First-principles data

Formula  Symmetry  System  Method  Remark  Result  experiment
β-TaNO  P2$_1$/c, No. 14  under biaxial strain of +1.6% in the (010) plane  LDA  -  longest center-to-vertex distance in the N coordination polyhedron 2.153 Å; out-of-plane strain ε$_⊥$ for the (010) orientation -1.125 %  -
dyscrasite (Ag$_3$Sb)  Pmm2, No. 25  -  r²SCAN+rVV10  -  D(E) averaged from about 0.2 eV below to about 0.2 eV above E$_F$ 0.268 states/eV per atom; average Fermi velocity 9.663 10⁵ m/s  -
Te-I  -  -  PET-OMAD-S+D3(BJ) (machine-learned potential)  doubtful  wavenumber of the lowest-lying optical phonon at the Brillouin zone centre (negative if imaginary) 48.94 cm^-1  -
tetragonal ordered SrZr$_{0.5}$Ti$_{0.5}$O$_3$  I4/m, No. 87  under uniaxial strain of -2.25% in the [110] direction, other dimensions fixed  PBEsol  -  ΔE vs. the undeformed cell 6.745 meV per atom; axial stress under uniaxial loading (tensile positive) -7.311 GPa  -
trigonal Sn$_3$SeTe$_2$  P$\bar{3}$m1, No. 164  -  PET-OMAD-S (machine-learned potential)  -  atomic volume 29 Å3/atom  -
PdSn4  Ccce  -  LDA  -  heat of formation -0.3 eV atom⁻¹  formation enthalpy -135 kJ/mol, or -0.2798 eV/atom
monoclinic KFeTi$_2$F$_{11}$  C2/m, No. 12  -  r2SCAN  -  maximum local spin moment 3.780 μB  -
monoclinic ordered ScSbS$_{1.5}$Te$_{1.5}$  Cm, No. 8  -  PBEsol  -  heat of formation -0.8 eV atom⁻¹  -
monoclinic ordered YSc$_{0.5}$In$_{0.5}$N$_2$  C2/m, No. 12  (100)-plane biaxial strain: +2%, cell clamped out of plane  PET-MAD-S 1.6 (machine-learned potential)  -  ΔE vs. the undeformed cell 13.41 meV per atom; mean in-plane stress σ$_∥$ (positive = tensile) 7.784 GPa  -
rock salt ScN  -  uniaxial [110] strain of +2.4%  LDA  -  D(E) averaged from about 0.2 eV below to about 0.2 eV above E$_F$ 0.036 states/eV per atom; ΔE vs. the undeformed cell 7.628 meV per atom; axial stress under uniaxial loading (tensile positive) 9.464 GPa  -
monoclinic ordered In$_{0.5}$Ga$_{1.5}$O$_3$  Cm, No. 8  under biaxial strain of +1% in the (010) plane  GFN1-xTB (tight binding)  -  ΔE vs. the undeformed cell 1.205 meV per atom; mean in-plane stress σ$_∥$ (positive = tensile) 1.514 GPa  -
Ti5SnAs6  C2/m  -  r2SCAN  -  D(E) averaged from about 0.4 eV below to about 0.4 eV above E$_F$ 0.587 states/eV per atom  -